DFT results

compound, symmetry, case, functional, remark, result, measured
TiMoS₄, P6̄m2, "P atom occupying a S lattice site (next to 3 Mo), 1/16 substitution", rev-vdW-DF2, -, DOS near E_F (about ±0.4 eV) 0.362 states/eV per atom, -
In₂GaAlO₆, R3, -, LDA, -, average electron effective mass 0.25 m_0, -
AlInGaAs3, Cc, -, PET-OMat-S (machine-learned potential), -, formation energy -0.3 eV per atom, -
Pb₂CGe, P6₃mc, "(101̄0) facet, thickness t = 3.6 Å", PBE, -, surface energy γ 0.3 J/m², -
SrCdGeTe4, P-42m, "(100) surface, 12.6 Å film", PBEsol+D3, doubtful: it includes the strain energy of another functional's geometry, surface energy γ 0.4 J/m², -
Ga₂SeS, P3m1, "nanosheet, 3 layers thick", PBE+D3(BJ), -, average distance from each atom to its closest neighbor 2.419 Å; thickness excluding van der Waals radii 20.41 Å; average spacing between adjacent layers 7.835 Å, -
Sc₆GaTe₂, P6̄2m, "neutral Te-on-Sc antisite (12-fold site), 27 atoms/cell", r2SCAN, -, DOS near E_F (about ±0.4 eV) 0.851 states/eV per atom, -
GeSi₃O₈, Cmmm, "neutral Si vacancy (site 1 of 2), 24-atom simulation cell, with respect to the elemental phases", PBEsol, -, E_form 14.2 eV, -
moncheite (PtTe₂), -, "(101̄0) facet, thickness t = 10.5 Å", PBE, -, DOS near E_F (about ±0.2 eV) 0.451 states/eV per atom, -
In, I4/mmm, "(110) facet, thickness t = 14.6 Å", PBE, -, vacuum work function 3.8 eV, "In (I4/mmm): work function = 4.09 eV (polycrystal, photoelectric effect)"
rhombohedral K₂Sn₂O₃, R3̄m, -, PBE, doubtful, average high-frequency dielectric constant 4.939; isotropically averaged refractive index n(λ → ∞) 2.222, -
TiVGe₂, Pmm2, -, PBEsol, -, volume per atom 15 A^3/atom, -
Bi₂InSbTe₆, Cm, -, PBE+D3(BJ), -, volume per atom 32 A^3/atom, -
L12 PtAu₃, -, "neutral Au vacancy, 32 atoms/cell", r2SCAN, -, mean outward relaxation of the nearest neighbours around the defect -0.056 Å; maximum displacement of a host atom from its unrelaxed position 0.099 Å, -
V₂Cl, C222, -, PBE, -, volume per atom 15 A^3/atom, -
wurtzite SiC, -, "(101̄0) facet, 13.4 Å thick hydrogen-passivated film", HSE06@PBE, -, valence band maximum below the vacuum level 5.5 eV, -
MgZnCd₄O₆, Cm, -, LAK, -, average electron effective mass 0.18 m_0, -
InGa₄P₅, Imm2, -, HSE06@PBE, -, theoretical E_g (direct) 1.985 eV, -
CdAs₂O₆, P3̄1m, "(112̄0) facet, thickness t = 9.8 Å", PBE, -, conduction band minimum below the vacuum level 6.1 eV, -
MgCdTe₂, P4̄m2, "Ag atom occupying a Mg lattice site, 1/8 substitution", PBE, doubtful: it includes the strain energy of another functional's geometry, substitution energy E_sub 2.6 eV, -
Sc₃InN₄, P4/mmm, "C atom occupying a N lattice site (next to 1 In and 5 Sc), 1/16 substitution", r2SCAN+rVV10, "doubtful: the moment doesn't fit the electron count, so bands are partly filled on this k-mesh", total magnetic moment per cell 0.738 μ_B; highest spin magnetic moment among all atomic sites 0.236 μ_B, -
wurtzite AlN, -, -, PBEsol, -, volume per atom 10 A^3/atom, volume = 10.43 Å³/atom (diffraction)
Cd₂Hg₆SeSTe₆, R3m, -, PET-MAD-S 1.6 (machine-learned potential), -, formation energy -0.3 eV per atom, -
zinc-blende BAs, -, "(110) facet, thickness t = 21.9 Å", HSE06@PBE, -, valence band maximum below the vacuum level 5.4 eV, -